Simulation summary

Formula	Symmetry	System	experiment	Theory	Remark	Result
TiNbRu$_3$Ga	Amm2	+3% [001] uniaxial strain	-	r2SCAN+D3(BJ)-ATM	-	D(E) averaged from about 0.2 eV below to about 0.2 eV above E$_F$ 0.172 states/eV per atom; strain energy per atom 11.05 meV/atom; uniaxial stress (tension positive) 8.109 GPa
Ga4NP2Sb	R3m	-	-	HSE06 hybrid DFT	-	D(E) averaged from about 0.2 eV below to about 0.2 eV above E$_F$ 0.090 states/eV per atom
BaZn$_2$Sn$_3$	P6/mmm	-	-	r2SCAN meta-GGA	doubtful	D(E) averaged from about 0.2 eV below to about 0.2 eV above E$_F$ 0.335 states/eV per atom
TaRuNiZn	F$\bar{4}$3m	-	-	OFR2	-	D(E) averaged from about 0.2 eV below to about 0.2 eV above E$_F$ 0.730 states/eV per atom; average electron speed at the Fermi level 3.427 10⁵ m/s
MoSi	P213	-	-	SCAN	-	D(E) averaged from about 0.2 eV below to about 0.2 eV above E$_F$ 0.616 states/eV per atom
WAl	P4/mmm	-	-	DFT (PBEsol)	-	D(E) averaged from about 0.2 eV below to about 0.2 eV above E$_F$ 0.551 states/eV per atom; average electron speed at the Fermi level 7.677 10⁵ m/s
La2Al2Te	R-3m	-	-	rSCAN	-	D(E) averaged from about 0.2 eV below to about 0.2 eV above E$_F$ 0.464 states/eV per atom
L12 Mn$_3$Ge	Pm$\bar{3}$m	-1.2% [001] uniaxial strain	unstrained Mn3Ge (Pm-3m): ordered moment 0.87 μB (powder, for Mn, saturation magnetisation per Mn)	r2SCAN+SOC	-	D(E) averaged from about 0.2 eV below to about 0.2 eV above E$_F$ 0.608 states/eV per atom; largest local spin magnetic moment μ$_{spin}$ 3.184 μB; magnitude of the largest atomic orbital magnetic moment 0.003 μB